DFT results

We ran PET-MAD-S 1.6 (machine-learned potential) on BiAlPAs (space group P-4m2) (remark: without LO-TO splitting) and found that its top optical phonon is 370 cm-1.

When In2Al2NSb3 (space group #38) is calculated with r2SCAN, the lowest optical phonon at the zone centre (negative if imaginary) is -43.12 cm⁻¹.

We ran SevenNet-0 (machine-learned potential) on CsCl-type RhIn (remark: without LO-TO splitting) and found that its top optical phonon is 149 cm-1.

We ran HSE06 on SrLaKSSe2 (space group Cmcm) and found that its calculated smallest direct gap is 3.187 eV.

When delafossite AgInO2 ((11-20) in-plane biaxial strain of -0.8%) is calculated with PBEsol, the volume is 14.5 Å³/atom. Experimentally, unstrained AgInO2 (R-3m) has a volume of 14.63 Å³/atom (diffraction).

When ScHf2Cu3 (space group #123) is calculated with PBEsol, the lowest optical phonon at the zone centre (negative if imaginary) is 60.52 cm⁻¹.

When SrSn2Sb2 (space group #166) (in the unit cell of SrAl2Sb2) is calculated with SCAN, the density of states within about 0.2 eV of the Fermi level is 0.333 states/eV per atom.

We ran LDA on Cd5SSe4 (space group #160) and found that its volume is 26.9 Å³/atom.

When Cs2NaRhCl6 (space group Fm-3m) is calculated with PET-OMat-S (machine-learned potential), the energy of formation is -1.61 eV/atom.

When BeOsSi (space group #107) is calculated with MACE-MPA-0 (machine-learned potential), the volume is 11.3 Å³/atom.

We ran r2SCAN on CaGaH5 (space group #4) and found that its static permittivity is 19.1.

When InGa2AlP4 (space group P-42m) (-0.5% biaxial strain in the (001) plane) is calculated with PBEsol, the energy relative to the unstrained cell is 0.478 meV/atom and the mean in-plane stress, positive in tension is -0.615 GPa.

When FeNi4 (space group #71) ((100) in-plane biaxial strain of +3%) is calculated with r2SCAN, the lattice constant a is 2.436 Å, the lattice constant b is 3.606 Å, the lattice constant c is 12.80 Å, the density is 8.582 g/cm³, the mean distance to the nearest neighbour is 2.436 Å and the shortest distance from Ni to its first shell of neighbours is 2.436 Å. When unstrained Fe0.2Ni0.8 (alloy, fcc, Fm-3m) is measured, the density is 8.65 g/cm³ (298 K).

When 3R-MoS2 (sheared by +1.2% between the [1-100] and [0001] axes) is calculated with rSCAN, the calculated band gap is 1.09 eV.

We ran PBEsol on Hg3In3As2PSe3 (space group Cm) (remark: without LO-TO splitting) and found that its top optical phonon is 311 cm-1.

We ran PET-OMat-S+D3(BJ) (machine-learned potential) on RbK5P2 (space group #156) ((0001) in-plane biaxial strain of +1.5%) and found that its lowest optical phonon at the zone centre (negative if imaginary) is 50.70 cm⁻¹.

We ran TM on Mg2CdZnS4 (space group #115) and found that its calculated band gap is 2.48 eV.

When Ga2AsSb (space group P3m1) (at 8 GPa) is calculated with r2SCAN, the volume is 23.2 Å³/atom.

When Ga2AlN2As (space group #156) (P = 6 GPa) is calculated with r2SCAN+SOC, the volume is 13.7 Å³/atom.

When Ag2B2SeS3 (space group #1) is calculated with PBEsol, the bulk modulus is 30 GPa.

When Al3PSb2 (space group #44) is calculated with r2SCAN+D3(BJ), the calculated band gap is 1.16 eV.

When CaCo2Ge2 (space group I4/mmm) is calculated with r2SCAN (remark: without LO-TO splitting), the top optical phonon is 305 cm-1.

When AlBN2 (space group P-4m2) (+1% biaxial strain in the (001) plane) is calculated with LDA, the volume is 8.0 Å³/atom.

When NaLi2Ta3O6 (space group Cm) is calculated with r2SCAN+rVV10, the energy of formation is -2.53 eV/atom.

When TaNbCo3Cu (space group #160) is calculated with r2SCAN, the lowest optical phonon at the zone centre (negative if imaginary) is -79.64 cm⁻¹.

When Ba3SeO6 (space group R-3) is calculated with r2SCAN, the mean electron mass is 0.61 m_e.

When SnGeSe4 (space group C2/m) (-1.5% biaxial strain in the (100) plane) is calculated with optB88-vdW, the lowest optical phonon at the zone centre (negative if imaginary) is 58.16 cm⁻¹.

We ran HSE06 on ScGaAl2N4 (space group Pmm2) and found that its energy of formation is -1.25 eV/atom.

We ran r2SCAN on BaO2 (space group #205) and found that its volume is 19.0 Å³/atom. In the lab, BaO2 (I4/mmm) shows a volume of 16.33 Å³/atom (diffraction).

We ran PET-OMat-S (machine-learned potential) on Al4PBiSb2 (space group P-4m2) and found that its energy of formation is -0.15 eV/atom.

We ran PBEsol on FeCo2Sb (space group #139) (under biaxial strain of -1.5% in the (001) plane, other dimensions fixed) and found that its net moment is 1.08 μB/atom.

We ran PBEsol on In2BP3 (space group I-4m2) (-1% biaxial strain in the (001) plane) and found that its energy relative to the unstrained cell is 1.733 meV/atom and its mean in-plane stress, positive in tension is -1.315 GPa.